PET-OMAD-S (machine-learned potential) gives In<sub>6</sub>NP<sub>2</sub>As<sub>3</sub> (space group P3m1) ((0001)-plane biaxial strain: -1%) a frequency of the lowest Γ-point optical mode (negative values denote imaginary frequencies) of 26.96 1/cm.
PBEsol gives rock-salt titanium mononitride a λ of 0.672 and an electron MFP at 300 K of 4.339 nm.
r²SCAN gives TiPd2O6 (space group P-31m) (on the lattice of ZrPd2O6) (remark: without LO-TO splitting) a highest-frequency Γ mode without LO–TO splitting of 616 1/cm.
r²SCAN predicts that TiNb2CN2 (space group P3m1) has an average volume per atom of 10.8 Å^3/atom.
PBEsol gives SnCdPb<sub>3</sub>S<sub>5</sub> (space group R3m) (uniaxial strain ∥ [0001]: +0.5%) an energy relative to the unstrained structure of 0.107 meV per atom and a uniaxial stress σ (positive in tension) of 0.286 GPa.
HSE06 gives Pb<sub>2</sub>CsRbAs<sub>2</sub> (space group C2/m) an E<sub>form</sub> of -0.34 eV/atom.
r²SCAN gives MoGeAs (space group P4/nmm) a mass density of 8.298 g/cm^3, a mean NN distance of 2.626 Å, an a-axis length of 3.560 Å, a unit-cell edge length c of 7.691 Å and a mean distance between the molybdenum site and the 9 closest atoms of 2.689 Å.
r²SCAN gives ZnBa<sub>3</sub>O<sub>4</sub> (space group R-3c) a directionally averaged hole effective mass (harmonic mean) of 1.083 m_0.
HSE06 predicts that ZnCd<sub>4</sub>SeTe<sub>4</sub> (space group R3m) has a calculated minimum direct band gap of 1.258 eV.
MACE-MPA-0 (machine-learned potential) gives FeInB<sub>2</sub>O<sub>6</sub> (space group R-3) (uniaxial strain ∥ [11-20]: +2%) (remark: not the ground state) a frequency of the lowest Γ-point optical mode (negative values denote imaginary frequencies) of 163.9 1/cm.
r²SCAN predicts that Ca2NCl (space group R-3m) has an average volume per atom of 18.9 Å^3/atom.
optB88-vdW gives Ge<sub>2</sub>SSe (space group I4<sub>1</sub>/amd) a frequency of the lowest Γ-point optical mode (negative values denote imaginary frequencies) of -128.4 1/cm.
mTASK predicts that SnSrLa<sub>2</sub>O<sub>6</sub> (space group R-3) has a conduction-band effective mass of 0.85 m_0.
HSE06 predicts that In<sub>5</sub>AuSc (space group P4/mmm) (remark: doubtful: the k-mesh, or the interpolation on it, may be too coarse) has an electronic density of states near the Fermi level (within about 0.2 eV) of 0.362 states/eV per atom.
PBE0 gives CdI2-type hafnium diselenide (uniaxial strain ∥ [11-20]: -2.4%) a calculated bandgap energy of 1.66 eV. When unstrained HfSe2 (CdI2-type layered hexagonal, P-3m1) is measured, the band gap is 1.22 eV (single crystal, 300 K, optical absorption).
HSE06 predicts that ZrTiSi (space group I4/mmm) has an electronic density of states near the Fermi level (within about 0.2 eV) of 0.739 states/eV per atom.
PBEsol predicts that Ni2AuZn (space group C2/m) has an a-axis length of 5.306 Å, a b-axis length of 5.306 Å, a unit-cell edge length c of 3.593 Å, a mass density of 12.47 g/cm^3, a mean NN distance of 2.597 Å and a mean Zn–neighbor distance (12 nearest neighbors) of 2.616 Å.
r²SCAN gives K<sub>3</sub>CsSe<sub>2</sub> (space group P-4m2) an E<sub>form</sub> of -1.27 eV/atom.
EAM (force field) predicts that Al<sub>3</sub>NiMg<sub>2</sub> (space group P6<sub>3</sub>/mmc) has a compression modulus of 84 GPa.
r²SCAN predicts that Mg<sub>5</sub>CdS<sub>5</sub>Se (space group P3m1) has an E<sub>form</sub> of -1.49 eV/atom.
r2SCAN+D3(BJ)-ATM predicts that Ca2ScTaO6 (space group R-3) has a frequency of the lowest Γ-point optical mode (negative values denote imaginary frequencies) of -87.91 1/cm, a direction-averaged optical dielectric constant of 4.286, a polarization-averaged long-wavelength refractive index of 2.070 and a birefringence (n<sub>e</sub> − n<sub>o</sub>) of -0.024.
HSE06 predicts that Mo<sub>2</sub>Ti<sub>2</sub>N<sub>3</sub> (space group I4/mmm) has a calculated bandgap energy of 0.00 eV.
r²SCAN gives Mn<sub>3</sub>V<sub>6</sub>Ti<sub>2</sub>Hf (space group Immm) ((001)-plane biaxial strain: -3.6%) an electronic density of states near the Fermi level (within about 0.4 eV) of 0.960 states/eV per atom, an energy relative to the unstrained structure of 38.95 meV per atom and an average in-plane normal stress (+ tensile, − compressive) of -12.94 GPa.
r²SCAN gives Ag<sub>4</sub>PdCu (space group C2/m) an average volume per atom of 15.9 Å^3/atom.